Simulation summary

ordered Ca₂PI₀.₅Br₀.₅ in No. 10 | LC-ωPBE | computed Eg^dir: 6.965 eV
cubic double perovskite Ba₂BiTaO₆ | HSE06 hybrid DFT | computed Eg^dir: 3.663 eV [expt.: Ba2BiTaO6 (R-3): band gap = 3.2 eV (film, 40 nm, optical absorption)]
CaInAlTe4 in P4/nbm | TM | computed Eg^dir: 1.097 eV
titanite-type CaGe₂O₅ in No. 15 | HSE06 hybrid DFT | computed Eg^dir: 4.652 eV
AgNa₂LaI₆ in No. 146 | HSE06 hybrid DFT | computed Eg^dir: 3.779 eV
ordered Cs₁.₅K₀.₅Mo₀.₅W₀.₅O₄ in No. 156 | DFT-LDA | computed Eg^dir: 4.700 eV
fluorite-type BaBr2 in Fm-3m | HSE06 hybrid DFT | computed Eg^dir: 5.941 eV
Cu₂GeO₃ in No. 9 | HSE06 hybrid DFT | computed Eg^dir: 1.702 eV
KRbCu2ZrTe4 in P2 | HSE06 hybrid DFT | computed Eg^dir: 2.095 eV
Sc₂AlN₃ in No. 71, at 5 GPa | HSE06 hybrid DFT | computed Eg^dir: 2.841 eV
Zn2Mg2SeTe3 in R3m, -2% uniaxial strain along [11-20] | HSE06 hybrid DFT | computed Eg^dir: 2.337 eV | energy relative to the unstrained structure: 2.068 meV atom⁻¹ | uniaxial stress (tension positive): -1.131 GPa
ordered Si₀.₅Ge₀.₅O₂ in No. 9, +1.6% biaxial strain in the (001) plane | HSE06 hybrid DFT | computed Eg^dir: 6.622 eV
chalcopyrite magnesium silicon phosphide, at 1.5 GPa | PBEsol+D3(BJ) | computed Eg^dir: 0.914 eV [expt.: MgSiP2 (chalcopyrite, I-42d) at ambient pressure: band gap = 2.34 eV (UV-vis-NIR transmittance)]
calcium tungstate (CaWO₄) in No. 88, +3% uniaxial strain along [001] | DFT (PBEsol) | computed Eg^dir: 4.114 eV
LiY₂O₃H in No. 71 | HSE06 hybrid DFT | computed Eg^dir: 4.629 eV | mh* (harmonic average over directions): 0.772 m0
Fr₂GeCl₄ in No. 139 | HISS | computed Eg^dir: 2.610 eV | mh* (harmonic average over directions): 0.251 m0 | arithmetic mean of the Voigt and Reuss shear moduli: 8.66 GPa | E_VRH: 22.59 GPa | C11: 41.49 GPa | C12: 8.74 GPa